Simulation summary

formula  symmetry  case  observed  theory  remark  result
La1 P1 S1  Pnma  Si_P, sublattice concentration 1/8  -  PBEsol+D3  -  theoretical gap between filled and empty levels 0.000 eV
CdCN2  R-3m  Zr substituting for Cd, 1 in 8  -  r²SCAN  -  lattice constant a 3.517 Å; lattice constant c 14.79 Å; mean distance from the doped site to its 6 nearest neighbours 2.245 Å; change in volume per atom -0.117 %
chalcopyrite MgSiP₂  -  -  band gap = 2.34 eV (chalcopyrite, UV-vis-NIR transmittance)  GW (G0W0@HSE06)  -  theoretical band gap 2.35 eV
Pb7S5Se2  C2/m  Sn substituting for Pb (site 1 of 4), 1 in 21  -  GGA-PBEsol  -  substitution energy 0.23 eV
Mg1 Sc2 Zn1  P4/mmm  -  -  GGA-PBEsol  -  density of states within about 0.4 eV of the Fermi level 0.940 states/eV per atom
Cr1 Ti1 V2  P4/mmm  -  -  HSE06  -  theoretical band gap 0.00 eV
Pt5Pd7  Cm  neutral Pd vacancy (site 2 of 7), 36-atom cell, Pd-rich  -  PET-MAD-S 1.6 (machine-learned potential)  -  formation energy 1.23 eV
N2 Ru1  Pnnm  (001) face, 4.0-Å-thick slab  -  r2SCAN+SOC  -  density of states within about 0.2 eV of the Fermi level 0.480 states/eV per atom
C1 Hf3 N2 Nb1  I4mm  (100) face, 6.7-Å-thick slab  -  HSE06  doubtful: it includes the strain energy of another functional's geometry  surface energy 1.66 J/m²
Pd6 Ta1 Te1  P4/mmm  neutral Cᵢ, 32-atom simulation cell, with respect to the elemental phases  -  HSE06  doubtful: it includes the strain energy of another functional's geometry  formation energy 2.62 eV
Ca2 Rh1  I4/mcm  (101) face, 6.9-Å-thick slab  -  GGA-PBEsol  -  work function 3.06 eV
Mg2Ga  P-62m  (10-10) surface, 20.1 Å film  -  LDA  doubtful: it includes the strain energy of another functional's geometry  surface energy 0.87 J/m²